* HfTaAl2 (Cmmm, #65): hybrid DFT (HSE06) (remark: without LO-TO splitting) top optical phonon 325 cm⁻¹
* gallium monotelluride (R3m, #160): SOGGA calculated band gap 0.28 eV [observed: GaTe (layered, C2/m): band gap 1.66 eV (300 K)]
* YSc3C2Se2 (P3m1, #156), constrained to the YSc3C2S2 lattice: DFT (r2SCAN) density of states within about 0.2 eV of the Fermi level 0.053 states/eV per atom
* NaBaAgVSe4 (I-4): vdW-DF-cx density of states within about 0.2 eV of the Fermi level 0.458 states/eV per atom, spin polarisation near the Fermi level 99.96 %, largest spin moment on one atom 1.069 μB
* Zn2C3 (C2/m, #12): DFT (r2SCAN) energy of formation 0.51 eV per atom
* In2GeBi2 (C2/m, #12), constrained to the In2SnBi2 lattice: DFT (r2SCAN) calculated band gap 0.00 eV
* ordered Ga0.8Al0.2Sb (I-4, #82): hybrid DFT (HSE06) calculated band gap 1.05 eV [observed: Ga0.8Al0.2Sb (alloy, F-43m): band gap 0.94 eV (300 K, cast ingot, p-type 8.6e17 to 2.8e18 cm-3, optical)]
* TaRuCoZn (F-43m, #216): PET-OMat-S (machine-learned potential) longitudinal speed of sound in a polycrystal 5.223 km/s, transverse speed of sound in a polycrystal 2.719 km/s, elastic Debye temperature 376.3 K
* AuCuSb2 (Amm2, #38): DFT (r2SCAN) volume 23.2 Å³ per atom
* ilmenite-type MnNiO3: DFT-PBEsol (remark: without LO-TO splitting) top optical phonon 638 cm⁻¹
* Sc3HfZr2Ni6 (C2/m): PET-MAD-S 1.6 (machine-learned potential) lowest optical phonon at the zone centre (negative if imaginary) 10.64 cm⁻¹
* Mg4SSe2Te (R3m, #160): hybrid DFT (HSE06) energy of formation -1.32 eV per atom
* WAu5 (Cmmm, #65): OFR2 volume 16.9 Å³ per atom
* Zn3S2Te (I-4m2, #119): DFT-PBEsol (remark: without LO-TO splitting) top optical phonon 303 cm⁻¹
* WAlO4 (Cmmm, #65), -2% equibiaxial strain in (001): hybrid DFT (HSE06) volume 9.6 Å³ per atom [observed: unstrained WAlO4 (C2/m): volume 9.78 Å³/atom (diffraction)]
* TiSnSe4 (C2/m, #12), +2.4% equibiaxial strain in (100): OFR2 calculated band gap 0.00 eV
* CdHg2SnTe4 (I-4, #82): CAM-B3LYP calculated band gap 3.01 eV
* Ti2GeC (R-3m): vdW-DF3-opt1 volume 13.2 Å³ per atom
* Cs3AuI2 (I4/mmm, #139): hybrid DFT (HSE06) calculated band gap 3.41 eV
* titanium orthosilicate (P63mc, #186): DFT-PBEsol (remark: without LO-TO splitting) top optical phonon 1125 cm⁻¹
* Mo6SnPt (Pm-3, #200): hybrid DFT (HSE06) (remark: doubtful: it includes the strain energy of another functional's geometry) energy of mixing from Mo3Sn and Mo3Pt in the Pm-3n structure -17.58 meV/atom
* Sr4SnPbO8 (C2/m, #12), constrained to the Sr4TiSnO8 lattice: RS-DDH calculated band gap 4.84 eV
* YRh2Sn (I4/mmm): DFT-PBEsol resistivity times mean free path, ρλ (mean over directions) 15.78 10⁻¹⁶ Ω m², resistivity times mean free path, ρλ (in the basal plane) 46.19 10⁻¹⁶ Ω m², resistivity times mean free path, ρλ (along c) 6.814 10⁻¹⁶ Ω m², Poisson's ratio (Hill average) 0.339, longitudinal speed of sound in a polycrystal 4.835 km/s, transverse speed of sound in a polycrystal 2.386 km/s
* InAlO3 (Cmc21, #36): r2SCAN+D3(BJ) volume 12.1 Å³ per atom